Simulation summary

InBr2F in C2/m by r²SCAN+rVV10 => atomic volume 28 Å^3/atom
Ca3PdAu2Sn3 in P-62m by r²SCAN => atomic volume 23 Å^3/atom
Zr3Pd12In in P4/mmm by r²SCAN => atomic volume 16 Å^3/atom
Cs4PbO4 in P2_1/c by r²SCAN+rVV10 => atomic volume 26 Å^3/atom [measured: volume 26.64 Å³/atom (diffraction)]
Ti2AlB6 in P6/mmm by r²SCAN => atomic volume 8 Å^3/atom
SrPdInGa in R3m by r²SCAN => atomic volume 25 Å^3/atom
Cs3RbMn2Br9 in P-3m1 by r²SCAN+U+rVV10 => atomic volume 36 Å^3/atom
Ba6AuSn2 in P21/c by r²SCAN => atomic volume 47 Å^3/atom
Zr2OsPdSb2 in I-42d by r²SCAN => atomic volume 21 Å^3/atom
MgMnPd2 in I4/mmm by r²SCAN => atomic volume 15 Å^3/atom
Fe2Ni5Pd5 in C2/m by r²SCAN => atomic volume 13 Å^3/atom
CaAg10Al2 in Fmmm by r²SCAN => atomic volume 18 Å^3/atom